Calculated properties

compound  space group  theory  atomic volume [Å³ per atom]  experiment
Cu2MoO5  C2/m  r2SCANh  13.3  -
Nb3Sb  Pm-3n  r2SCAN  18.4  volume = 18.24 Å³/atom (diffraction)
CaCu2Au4  I4/mmm  r2SCAN  17.6  -
Pb2Ti3O8  C2/m  r2SCAN  13.9  -
Ho2Re2C3  C2/m  PBEsol  13.7  -
Al2TeSe2  I41md  rev-vdW-DF2  28.3  -
Mg5In2  Ibam  r2SCAN  22.9  -
Ni14GaSn  P4/mmm  r2SCAN  11.2  -
GdTaSi  I4/mmm  r2SCAN  21.0  -
ternary skutterudite Rh2Ge3Se3  -  r2SCAN  19.8  -
Mg2RuH6  Fm-3m  r2SCAN+rVV10  7.9  -
ordered Mg0.2Zn0.8Te  I-4  r2SCAN+rVV10  29.1  -
tellurium pentoxide (Te2O5)  P21  r2SCAN  14.2  volume = 13.85 Å³/atom (diffraction)
Ag2MgGeS4  Pc  HSE06  22.7  -
rubidium calcium niobate (RbCa2Nb3O10)  P4/mmm  HSE06  14.3  volume = 13.88 Å³/atom (298 K, diffraction)
Pr5Os2Ag  I4/mcm  r2SCAN  27.7  -